In3As5F12 [P63mc] | DFT-HSE06 | calculated energy band gap: 2.29 eV
LaV3O6 [C2221] | r2SCAN+U | calculated energy band gap: 1.14 eV
La2BN3 [Pmmn] | DFT-r2SCAN | calculated energy band gap: 1.89 eV
CeVO4 [C2/m] | DFT-HSE06 | calculated energy band gap: 2.27 eV; vs experiment: CeVO4 (I41/amd): band gap 1.8 eV (powder, diffuse reflectance)